K1 O3 Ti1 (space group C2/m) was studied in MACE-MPA-0 (machine-learned potential), where its lowest optical-branch frequency at the BZ center (negative for an imaginary mode) equals -159.3 1/cm.

Within WC, ordered Mg0.5Hg0.5SiSb2 (space group I-4) is found to have a calculated Eg (direct) of 0.175 eV.

F5 Pd1 Rb2 (space group P4/mmm) was studied in LDA, where its DOS near EF (about ±0.2 eV) equals 0.062 states/eV per atom.

Ba1 Cd1 Sb2 Sr1 (space group Cmc21) was studied in MACE-MPA-0 (machine-learned potential), where its K0 equals 30 GPa.

Within PBEsol, Fe1 H6 Mg2 (space group Fm-3m) (P = 5 GPa) is found to have a K0 of 104 GPa. As measured, Fe1 H6 Mg2 (Fm-3m) has a bulk modulus of 75.4 GPa (powder, high-pressure synchrotron X-ray diffraction).

fcc Pd (under biaxial strain of +1.6% in the (110) plane) was studied in r2SCAN, where its DOS near EF (about ±0.2 eV) equals 2.151 states/eV per atom, its ⟨vF⟩ equals 2.899 10⁵ m/s, its direction-averaged Drude plasma frequency equals 7.249 eV, its product of resistivity and electron mean free path, averaged over directions equals 4.552 10⁻¹⁶ Ω m², its elastic strain energy equals 5.123 meV per atom and its mean in-plane normal stress in the tension-positive convention equals 3.623 GPa. In experiments on unstrained Pd (Fm-3m), the plasma energy is 6.5 eV (crystalline, Drude fit).

Sb1 Sc2 Te1 (space group R3m) was studied in HSE06, where its DOS near EF (about ±0.2 eV) equals 0.581 states/eV per atom and its ⟨vF⟩ equals 3.453 10⁵ m/s.

CrCoPt2 (space group P4/mmm) was studied in HISS (remark: doubtful: the cell isn't fully relaxed), where its calculated band gap equals 0.00 eV.

Within PET-OMat-S (machine-learned potential), Fe2 Ga1 Ni1 (space group F-43m) (in the Fe2NiSi lattice) is found to have a lowest optical-branch frequency at the BZ center (negative for an imaginary mode) of 231.6 1/cm.

Within OFR2, ordered Zr0.5Ti0.5SeTe (space group P3m1) (uniaxial strain ε = +1% along [11-20]) is found to have a DOS near EF (about ±0.2 eV) of 0.305 states/eV per atom.

As1 Bi1 Cs4 Sb4 (space group Fmm2) (in the Fr4BiAsSb4 lattice) was studied in PBEsol (remark: without LO-TO splitting), where its highest Γ-point phonon frequency equals 230 1/cm.

Within r²SCAN+SOC, merenskyite (PdTe2) is found to have a volume of 25.1 Å³ per atom. In experiments on PdTe2 (P-3m1), the volume is 23.90 Å³/atom (113 K, diffraction).